{"compound": "Mg3WN4", "space_group": "Pmn21", "method": "HSE06 hybrid DFT", "calculated minimum direct band gap [eV]": 4.98, "calculated band gap with SOC [eV]": 4.81}
{"compound": "CuTaO3", "space_group": "R-3c, no. 167", "method": "r2SCAN+U", "calculated minimum direct band gap [eV]": 1.64, "measured": "band gap = 2.23 eV (powder, diffuse reflectance)"}